PET-MAD-S 1.6 (machine-learned potential) predicts that TiMo [Pm-3m] has an energy difference ΔE with respect to the Cmme phase of -26.10 meV/atom. DFT (PBE) predicts that the chromium molybdenum nitride CrMoN₂ [P3m1, no. 156] (cell parameters taken from WMoN₂) has a mean density of states in a window of roughly ±0.2 eV centred on E_F of 0.334 states/eV per atom, a spin polarization around the Fermi energy of 13.57 % and a max. atomic spin moment m_s of 2.251 μB. PET-OMAD-S+D3(BJ) (machine-learned potential) gives S3 Se5 W4 [P3m1, no. 156] (P3m1 ordering, 25% unlike pairs) a formation energy from the elements of -0.7 eV atom⁻¹. MS2 gives O4 Pd2 Si1 [Fd3̄m, no. 227] a mean density of states in a window of roughly ±0.4 eV centred on E_F of 1.036 states/eV per atom. DFT (PBE) gives the magnesium zinc oxide Mg₃Zn₅O₈ [Pm, no. 6] a volume per atom of 13 A^3/atom. Measurements on CuCr2S4 (Fd-3m) at ambient pressure find a volume of 16.86 Å³/atom (diffraction). DFT (PBE) predicts that copper thiochromite [Fd3̄m, no. 227] (external pressure of 5 GPa) has a volume per atom of 16 A^3/atom. When unstrained PbS (halite, Fm-3m) is measured, the electron mass is 0.16 m_e (density-of-states). r2SCAN meta-GGA gives galena (lead sulfide) [Fm3̄m, no. 225] (+2.4% [001] uniaxial strain) a CBM effective mass of 0.17 m0. DFT (PBE) gives MnP-type iridium monosilicide (applied [100]–[010] shear of +4.5%) a mean nearest-neighbour (NN) spacing of 2.406 Å, a shortest center-to-vertex distance in the Ir coordination polyhedron of 2.406 Å and a longest Ir bond length in the first coordination shell of 2.644 Å.